Calculated properties

DD-RSH-CAM predicts that BeTe2Zn (space group Cm, no. 8) has a calculated largest gap near E_F of 2.930 eV and a calculated occupied-unoccupied gap of 2.930 eV.
DFT-HSE06 gives Ti substituting for Ge in orthorhombic MgGeN2 (space group Pna21) (1 in 8) a calculated largest gap near E_F of 4.411 eV and a calculated occupied-unoccupied gap of 4.411 eV. As measured, MgGeN2 (Pna21) has a band gap of 4.28 eV (film, optical transmittance).
DFT-HSE06 gives a neutral Te-on-Zn antisite (next to 1 S and 3 Te) in Zn8SSeTe6 (space group Pmm2) (32-atom cell) a calculated largest gap near E_F of 1.034 eV and a calculated occupied-unoccupied gap of 0.174 eV.
DFT-r2SCAN gives Mg replacing In (MgIn) in AlAs4Ga2In (space group P-42m, no. 111) (1 out of 4) a calculated largest gap near E_F of 1.001 eV and a calculated occupied-unoccupied gap of 0.000 eV.
DFT-HSE06 gives As replacing Ge (AsGe) in GeO8Zr3 (space group I-42m, no. 121) (1 out of 4) a calculated largest gap near E_F of 3.121 eV, a calculated occupied-unoccupied gap of 1.155 eV, a net spin magnetisation per cell of 1 μB and a largest local spin magnetic moment μ_spin of 0.175 μB.
DFT-HSE06 gives Mn substituting for Cu in Cu2HgSnTe4 (space group I-42m) (1 in 8) (remark: doubtful: the moment doesn't fit the electron count, so bands are partly filled on this k-mesh) a calculated largest gap near E_F of 0.278 eV, a calculated occupied-unoccupied gap of 0.000 eV, a net spin magnetisation per cell of 5 μB and a largest local spin magnetic moment μ_spin of 4.456 μB.
r2SCAN+D3(BJ) predicts that Hg replacing Zn (HgZn) in As4CdSi2Zn (space group I-4, no. 82) (1 out of 8) has a calculated largest gap near E_F of 1.287 eV and a calculated occupied-unoccupied gap of 1.287 eV.
DFT-HSE06 gives a neutral missing La atom (VLa) in AgCaLaSe3 (space group Cmcm, no. 63) (36-atom host supercell) (remark: doubtful: the cell's symmetry or starting geometry may have kept it from a lower structure) a calculated largest gap near E_F of 1.977 eV and a calculated occupied-unoccupied gap of 0.000 eV.
DFT-HSE06 predicts that F replacing O (FO) in BNbO4 (space group F-43m, no. 216) (1 out of 16) has a calculated largest gap near E_F of 4.817 eV, a calculated occupied-unoccupied gap of 0.736 eV, a net spin magnetisation per cell of 1 μB and a largest local spin magnetic moment μ_spin of 0.239 μB.
DFT-HSE06 gives a neutral Al vacancy in SrAl2Te4 (space group Cccm) (28-atom cell) (remark: doubtful) a calculated largest gap near E_F of 0.467 eV, a net spin magnetisation per cell of 0.000 μB and a largest local spin magnetic moment μ_spin of 0.000 μB.
optB86b-vdW gives Pb replacing Si (PbSi) in C40 CrSi2 (space group P6222, no. 180) (1 out of 18) a calculated largest gap near E_F of 0.244 eV and a calculated occupied-unoccupied gap of 0.244 eV. Experimentally, undoped CrSi2 (P6222) has a band gap of 0.35 eV.
r2SCANh predicts that a neutral Al-on-Y antisite (AlY) (next to 6 O) in AlCOY (space group R-3m, no. 166) (32-atom host supercell) has a calculated largest gap near E_F of 1.223 eV and a calculated occupied-unoccupied gap of 1.223 eV.
DFT-HSE06 predicts that Se replacing O (SeO) (site 1 of 2) in Ca2O6PbZr (space group R3, no. 146) (1 out of 24) has a calculated largest gap near E_F of 2.732 eV and a calculated occupied-unoccupied gap of 2.732 eV.
DFT-HSE06 predicts that a neutral missing Sb atom (VSb) in AsGa4PSb2 (space group Pmm2, no. 25) (32-atom host supercell) has a calculated largest gap near E_F of 0.572 eV and a calculated occupied-unoccupied gap of 0.000 eV.
WC predicts that Zn replacing Al (ZnAl) (site 2 of 2) in Al2PSb (space group Pmc21, no. 26) (1 out of 16) has a calculated largest gap near E_F of 0.690 eV and a calculated occupied-unoccupied gap of 0.000 eV.
rVV10 gives GaHS (space group P1, no. 1) a calculated largest gap near E_F of 1.990 eV and a calculated occupied-unoccupied gap of 1.990 eV.